Calculated properties

formula & space group & system & expt. & functional & remark & result \\
\hline
SnInSbTe$_4$ & R3m, no. 160 & sheet, 2L & - & hybrid DFT (HSE06) & - & computed E$_g$ (direct) 0.713 eV \\
Sn2GeS2Se4 & C2/m & sheet, 2 layers & - & SCAN+rVV10 & - & ionization potential 6.20 eV \\
Nb$_3$Ru$_4$Cu & I4/mmm, no. 139 & (100) surface plane, 8.8 Å slab & - & PET-MAD-S 1.6 (machine-learned potential) & - & surface energy σ 2.44 J/m2 \\
HfAgZn & - & (11-20) film, about 9 Å thick, with In for the outermost Ag & - & DFT-PBEsol & - & D(E) averaged from about 0.2 eV below to about 0.2 eV above E$_F$ 0.553 states/eV per atom \\
K$_2$TeBr$_4$I$_2$ & C2/m, no. 12 & neutral iodine antisite on the tellurium site (I$_{Te}$), supercell size: 36 atoms & - & PBEsol+D3(BJ) & - & total spin magnetic moment of the cell 1 μB; highest spin magnetic moment among all atomic sites 0.336 μB \\
kagome-staircase nickel orthovanadate & - & platinum at the nickel position (Pt$_{Ni}$) (site 2 of 2), 1 of 6 replaced & undoped Ni3V2O8 (Kagome staircase, commensurate antiferromagnetic state, Cmce): band gap = 2.35 eV (single crystal, 1.6 K, optical absorption) & HSE12 & doubtful: the cell isn't fully relaxed & computed largest energy gap near the Fermi level 2.419 eV; computed highest occupied to lowest unoccupied eigenvalue gap 2.419 eV; total spin magnetic moment of the cell 10 μB; highest spin magnetic moment among all atomic sites 1.764 μB \\
Hf2Zr2TiS10 & Cm & neutral Ti-on-Zr antisite (site 2 of 2), 30-atom cell & - & M06-2X & - & computed largest energy gap near the Fermi level 3.819 eV; computed highest occupied to lowest unoccupied eigenvalue gap 3.819 eV \\
In5P2AsSb2 & Imm2 & (100) surface, 4.4 Å film & - & DFT (LDA) & - & conduction band minimum below the vacuum level 3.86 eV \\
Pd$_2$Ni & P-1, no. 2 & - & - & DFT-PBEsol & - & D(E) averaged from about 0.4 eV below to about 0.4 eV above E$_F$ 1.535 states/eV per atom; spin polarization near E$_F$ -47.68 %; highest spin magnetic moment among all atomic sites 0.895 μB \\
SrLaCo & Cmcm & (001) surface, 7.9 Å film & - & DFT-PBEsol & - & E$_{vac}$ − E$_F$ 2.41 eV \\
Ba$_2$Sc$_2$Sb$_2$P & I4/mmm, no. 139 & neutral phosphorus antisite on the antimony site (P$_{Sb}$), supercell size: 35 atoms & - & r2SCAN+SOC & - & D(E) averaged from about 0.4 eV below to about 0.4 eV above E$_F$ 0.759 states/eV per atom \\
RbMgSbBr$_6$ & P312, no. 149 & (11-20) surface plane, 3.5 Å slab & - & SOGGA & doubtful: the cell's symmetry or starting geometry may have kept it from a lower structure & computed E$_g$ (direct) 2.191 eV \\
ZrRuRhGa & F-43m, no. 216 & - & - & DFT (r2SCAN) & - & lattice parameter a 6.265 Å \\
Ba$_2$NiCu & R3m, no. 160 & (11-20) surface plane, 6.4 Å slab & - & SOGGA & - & D(E) averaged from about 0.2 eV below to about 0.2 eV above E$_F$ 0.625 states/eV per atom \\
CsK$_2$InBr$_4$ & I4/mmm, no. 139 & - & - & DFT-PBEsol & - & electron effective mass 0.47 m0 \\
V$_4$Mo$_3$ & R-3m, no. 166 & - & - & DFT-PBEsol & - & D(E) averaged from about 0.2 eV below to about 0.2 eV above E$_F$ 0.847 states/eV per atom; G$_H$ 68.83 GPa; VRH Young's modulus 188.0 GPa; C11 318.2 GPa; C12 183.2 GPa; C13 198.2 GPa \\
Mn$_2$Cl$_2$BrI & Cm, no. 8 & neutral chlorine monovacancy (V$_{Cl}$) (site 1 of 2), relative to the pure elements, supercell of 24 atoms & - & hybrid DFT (HSE06) & doubtful: it includes the strain energy of another functional's geometry & formation energy E$_f$ 4.28 eV \\
Ag5Cu & Amm2 & - & - & HISS & - & V/N 17.0 Å^3/atom \\
Mg6PtGa2 & P-62m & (10-10) surface, 20.1 Å film & - & hybrid DFT (HSE06) & - & E$_{vac}$ − E$_F$ 3.88 eV \\
FrLuS$_2$ & - & (11-20) film, ≈8-Å-thick layer, indices in the ordered crystal's lattice basis & - & hybrid DFT (HSE06) & - & computed E$_g$ (direct) 3.170 eV \\
Nb5Se4 & I4/m & Ga substituting for Nb (7-fold site), 1 in 15 & - & DFT-PBEsol & - & D(E) averaged from about 0.4 eV below to about 0.4 eV above E$_F$ 0.517 states/eV per atom \\
PuPt$_2$Si$_2$ & P4/nmm, no. 129 & (100) surface plane, 4.2 Å slab & - & DFT (r2SCAN) & not the ground state; doubtful: it includes the strain energy of another functional's geometry & surface energy σ 1.43 J/m2 \\
dicopper tin trisulfide & Cmc2$_1$, no. 36 & (100) surface plane, 5.7 Å slab & - & AM05 & doubtful: it includes the strain energy of another functional's geometry & surface energy σ 0.29 J/m2 \\
Cr$_7$Ge & Im-3m, no. 229 & dopants far apart & - & DFT-PBEsol & doubtful & minimum Ge–Ge separation 4.944 Å \\